First-principles data

| compound | symmetry | system | method | remark | result | measured |
|---|---|---|---|---|---|---|
| VNi | P4/mmm | - | PBEsol | - | minimum optical phonon frequency ω_min at the Γ point (imaginary modes negative) 207.3 cm-1 | - |
| Mn2GeSe4 | Cmmm | - | MACE-MPA-0 (machine-learned potential) | not the ground state | cell volume per atom 21.5 Å³ per atom | Mn2GeSe4 (Pnma): volume 23.35 Å³/atom (diffraction) |
| Sc3NiCu2 | Cmmm | - | PBEsol | - | density of states N(E) averaged over approximately E_F ± 0.2 eV 0.691 states/eV per atom; isotropic shear modulus μ (Hill approximation) 46.54 GPa; E_VRH 121.7 GPa; Voigt-Reuss-Hill Poisson ratio ν_VRH 0.307; polycrystalline P-wave velocity 5.502 km/s; aggregate shear-wave velocity V_S 2.904 km/s | - |
| K3NaMoWO8 | P3m1 | +0.5% uniaxial strain along [11-20] | HSE06 | - | average Poisson strain -0.110 % | - |
| HfRhPtGa | I-4m2 | - | PBEsol | without LO-TO splitting | highest phonon wavenumber at q = 0 (without LO–TO splitting) 201 cm-1 | - |
| Hg5S4Te | I-4m2 | - | PET-OMAD-S (machine-learned potential) | - | ΔE_f -0.16 eV/atom | - |
| Cs2TeI4 | I4/mmm | - | r2SCAN+D4 | - | computed bandgap 1.75 eV | - |
| NaK2I3 | P-3m1 | - | r2SCAN | - | electron effective mass m* 0.32 m0 | - |
| Nb3W2Al | P4/mmm | - | PBEsol | - | in-plane ρ_0 × λ (⊥ c) 14.00 10⁻¹⁶ Ω m²; ρ × λ parallel to the c axis 14.18 10⁻¹⁶ Ω m²; Voigt-Reuss-Hill Poisson ratio ν_VRH 0.319; polycrystalline P-wave velocity 5.331 km/s; aggregate shear-wave velocity V_S 2.748 km/s; θ_D from the mean sound velocity 359.8 K | - |
| TaW5 | Cmmm | at 1.5 GPa | r2SCAN | without LO-TO splitting | highest phonon wavenumber at q = 0 (without LO–TO splitting) 223 cm-1 | - |
| Ga5NP4 | R3m | - | PBEsol | - | minimum optical phonon frequency ω_min at the Γ point (imaginary modes negative) 56.34 cm-1 | - |
| Pt2Cu3 | R-3m | - | MEAM (force field) | - | C44 41.04 GPa; Voigt-Reuss-Hill Poisson ratio ν_VRH 0.371; polycrystalline P-wave velocity 4.244 km/s; aggregate shear-wave velocity V_S 1.922 km/s; θ_D from the mean sound velocity 271.1 K | - |
| InAl3N4 | R3m | +3.6% biaxial strain in the (0001) plane | r2SCAN | - | cell volume per atom 12.3 Å³ per atom | - |
| Ti2ZrMoC4 | Pmmm | - | HSE06 | doubtful: it includes the strain energy of another functional's geometry | ΔE_f -0.72 eV/atom | - |
| BaRhCoAs2 | I-4m2 | - | r2SCAN | - | minimum optical phonon frequency ω_min at the Γ point (imaginary modes negative) 86.34 cm-1 | - |
| HfTi2N2 | Immm | at 10 GPa | PBEsol | - | density of states N(E) averaged over approximately E_F ± 0.2 eV 0.383 states/eV per atom | - |